Simulation summary

Compound, Space group, System, Theory, Remark, Result, experimental value
CuGaSTe, R3m, "neutral point defect Cu_{Ga}, 28-atom cell, chemical potentials of the pure elements", DFT-PBEsol, -, E_f 0.68 eV, -
lanthanum orthoniobate (LaNbO₄), I4₁/a, "(001) slab, d_slab = 11.7 Å", rev-vdW-DF2, -, conduction band minimum below the vacuum level 3.09 eV, -
MoFe₂B₄, Immm, -, DFT-PBEsol, -, a 2.963 angstrom; cell length b 3.062 angstrom; c 12.51 angstrom; theoretical density 7.345 g/cc; ⟨dNN⟩ 1.931 angstrom; minimum interatomic distance 1.780 angstrom, "a = 2.987, b = 3.097, c = 12.75 Å (single crystal, 293 K, single-crystal X-ray diffraction, on the paper's own axes)"
(11-20)-oriented SrIn₂As₂ surface, P6₃/mmc, d_slab = 8.6 Å, DFT-PBEsol, -, conduction band minimum below the vacuum level 3.46 eV, -
(110)-oriented PdPb₄ surface, Ccce, d_slab = 11.8 Å, DFT-PBEsol, -, ⟨dNN⟩ 2.796 angstrom; film thickness (nucleus to nucleus) 10.67 angstrom; minimum interatomic distance 2.761 angstrom, -
TaSi2, P3112, "neutral Ta vacancy, 27-atom cell, Si-rich", DFT-PBE, -, E_f 1.96 eV, -
Na₃AlP₂, C2/c, "neutral point defect Naᵢ, 24-atom cell, chemical potentials of the pure elements", LAK, doubtful: it includes the strain energy of another functional's geometry, E_f 1.56 eV, -
(110)-oriented Mg₂CdZnO₄ surface, P4mm, d_slab = 8.8 Å, DFT-PBE, -, ionization energy 4.65 eV, -
(010)-oriented Sc₂AlN₃ surface, Immm, d_slab = 4.5 Å, DFT (LDA), -, computed band-gap energy 1.00 eV, -
zinc-blende cuprous bromide, -, -, PW91, -, volume per atom 24.0 Å^3/atom, volume = 23.03 Å³/atom (diffraction)
titanium(II) selenide (TiSe), P6₃/mmc, "(10-10) slab, d_slab = 11.6 Å", DFT-PBEsol, -, work function 3.95 eV, -
AlB2N3, Cc, "(010) surface, 8.0 Å film", DFT-r2SCAN, -, conduction band minimum below the vacuum level 2.49 eV, -
TiMo, Pm-3m, "point defect Ta_{Mo}, 1 of 16 replaced", LAK, doubtful: it includes the strain energy of another functional's geometry, ΔE_sub 0.02 eV, -
ZnWO4, F-43m, "V substituting for W, 25% V", PBE+U, -, M_tot per cell 1 μB; largest atomic spin magnetic moment 0.263 μB, -
roquesite (copper indium disulfide), -, "(110) slab, d_slab = 3.9 Å", DFT-PBEsol, doubtful: it includes the strain energy of another functional's geometry, surface energy γ 0.52 J m-2, -
niobium indium carbide MAX phase, -, -, DFT-r2SCAN, -, density of states within about 0.4 eV of the Fermi energy 0.428 states/eV per atom, -
hafnium zirconate (HfZrO₄), P2₁/c, "(001) slab, d_slab = 10.8 Å", DFT-PBE, -, ionization energy 6.50 eV, -
(110)-oriented YScInN₃ surface, I4mm, d_slab = 4.7 Å, DFT-PBE, -, ⟨dNN⟩ 2.225 angstrom; film thickness (nucleus to nucleus) 2.442 angstrom; minimum interatomic distance 2.092 angstrom, -
CsCl-type SrCd, -, "point defect Zr_{Sr}, dopant: Zr, 12.5%", DFT-r2SCAN, -, a 3.963 angstrom; average of the 8 shortest interatomic distances from the doping site 3.097 angstrom; ΔV/V (per-atom volumes) -5.672 %, -
tetragonal LaOCl, P4/nmm, "(100) surface, 10.2 Å film", MACE-MPA-0 (machine-learned potential), -, surface energy γ 0.71 J m-2, -
Ni₂CuTe₄, Fd-3m, -, DFT-PBE, doubtful: it includes the strain energy of another functional's geometry, ΔHf -0.17 eV per atom, -
(100)-oriented t-zirconium oxide surface, -, d_slab = 10.8 Å, PET-OMAD-S (machine-learned potential), -, surface energy γ 1.19 J m-2, "ZrO2 (tetragonal, P42/nmc): mean surface energy = 0.9 J/m² (nanostructure, surface enthalpy, nanocrystalline samples, area from XRD crystallite size, oxide melt solution calorimetry)"
(001)-oriented cubic tin monotelluride surface, -, d_slab = 9.4 Å, DFT-PBEsol, -, ⟨dNN⟩ 3.037 angstrom; film thickness (nucleus to nucleus) 6.105 angstrom; minimum interatomic distance 3.022 angstrom, -
α-TiCl3, R-3, "sheet, 1 layer", r2SCAN+D3(BJ), -, net magnetization 0.25 μB/atom, -
Mg₈LaPr₃, P-4m2, -, DFT-PBE, -, volume per atom 27.9 Å^3/atom, -
iron diantimonide (FeSb₂), Pnnm, "(010) slab, d_slab = 9.8 Å", DFT-PBE, -, ⟨dNN⟩ 2.563 angstrom; film thickness (nucleus to nucleus) 8.585 angstrom; minimum interatomic distance 2.543 angstrom, -
La₄HfZr₃O₁₄, R-3m, -, DFT-PBEsol, -, effective mass of electrons 0.95 m₀, -
rock-salt ScSe, Fm-3m, "(001) surface, 10.8 Å film", DFT-PBEsol, -, surface energy γ 0.44 J m-2, -
Al3Co, Pm-3m, -, EAM (force field), -, compression modulus 79 GPa, -
Mg₃Br₄Cl₂, -, 2D sheet, DFT-PBEsol, -, ΔHf -1.74 eV per atom, -
(110)-oriented TiNbRu₂ surface, Fm-3m, d_slab = 8.7 Å, DFT-PBEsol, -, work function 4.55 eV, -
Fe3Al, Fm-3m, "neutral Al-on-Fe antisite (next to 4 Al and 4 Fe), 32-atom cell, Fe-rich", DFT-PBEsol, -, E_f 0.75 eV, -